First-principles data

Crystal	Space group	Case	experiment	Functional	Remark	Result
Al3 Ga1 N4	P3m1, trigonal	at a pressure of 4.5 GPa	Al0.75Ga0.25N (alloy, wurtzite, P63mc): band gap 5.25 eV (film, 300 K, deep-UV photoluminescence)	HSE06@PBE	-	computed minimum direct band gap 4.649 eV
Hg1 Se1 Te1 Zn1	R3m, rhombohedral	-	-	MACE-MPA-0 (machine-learned potential)	-	volume per atom 30.2 A^3/atom
Be2 Pt1 Ru1	P4/mmm, tetragonal	-	-	DFT-PBE	doubtful; without LO-TO splitting	highest phonon wavenumber at q = 0 (without LO–TO splitting) 839 cm⁻¹
rhombohedral barium titanate	R3m, rhombohedral	+3% (0001) biaxial strain	-	DFT-PBEsol	doubtful: the result may have an error that comes from the set-up or the analysis	hole effective mass (harmonic mean over directions) 1.329 m_e